Calculated properties

Calculations on Y6C2N (C2/m) (+1.5% equibiaxial strain in (010)) with r2SCAN meta-GGA yield a density of states within about 0.2 eV of the Fermi energy of 0.702 states/eV per atom, a strain energy of 4.933 meV/atom and a ⟨σ_∥⟩ (tension positive) of 2.303 GPa.
With DFT (PBEsol), we obtain for NpCl3 (P63/m) (+0.5% uniaxial strain along [0001]) a photon energy at which the absorption coefficient reaches 10 μm⁻¹ of 3.199 eV, a 589 nm reflectivity of 16.32 %, a refractive index n (λ = 589 nm) of 2.355, an imaginary part of the refractive index at 589 nm of 0.030, a refractive index n (λ = 193 nm) of 2.696 and an imaginary part of the refractive index at 193 nm of 0.694.
With DFT-LDA, we obtain for FeNi3S4 (P-43m) (+3% equibiaxial strain in (001)) a total magnetic moment per atom of 0.08 μB/atom.
In the lab, unstrained VRh (P4/mmm) shows a volume of 13.58 Å³/atom (diffraction). With optB88-vdW, we obtain for VRh (P4/mmm) (-1% uniaxial strain along [100]) an atomic volume of 13.6 A^3/atom.
Calculations on C5H10N2Te2 (C2/c) (at 6 GPa) with DFT-LDA yield a direction-averaged hole mass m_h (harmonic mean) of 0.741 m_e.
With DFT (PBEsol), we obtain for Ta2W5 (R-3m) a bulk modulus of 289 GPa.
Calculations on wurtz-stannite AgCd2GaS4 with PBEsol+D3(BJ) yield a direction-averaged hole mass m_h (harmonic mean) of 0.419 m_e.
Calculations on LaPt2Ni (P4/mmm) with PET-OMat-S (machine-learned potential) yield a C44 of 52.39 GPa, a Poisson's ratio ν_H in the Hill approximation of 0.335, a longitudinal wave speed c_L in a polycrystal of 3.817 km s⁻¹, a polycrystalline transverse sound velocity of 1.902 km s⁻¹ and a Debye characteristic temperature from elastic data of 242.4 K.
Calculations on HfTa2Pt2S10 (C2/m) (at 1.5 GPa) with DFT-LDA yield a density of states within about 0.4 eV of the Fermi energy of 0.297 states/eV per atom.
Calculations on Sc2Ir4SnGe (P4/nmm) with PET-OMat-S (machine-learned potential) yield a C44 of 80.55 GPa, a Poisson's ratio ν_H in the Hill approximation of 0.319, a longitudinal wave speed c_L in a polycrystal of 4.597 km s⁻¹, a polycrystalline transverse sound velocity of 2.372 km s⁻¹ and a Debye characteristic temperature from elastic data of 312.5 K.
With SevenNet-0 (machine-learned potential), we obtain for ordered Y3Sc0.5In0.5N4 (C2/m) (+1% equibiaxial strain in (001)) an atomic volume of 14.4 A^3/atom.
Calculations on Ge2ZnS2Te (P-3m1) with MACE-MPA-0 (machine-learned potential) yield a wavenumber of the lowest-lying optical phonon at the Brillouin zone centre (negative if imaginary) of -72.18 1/cm.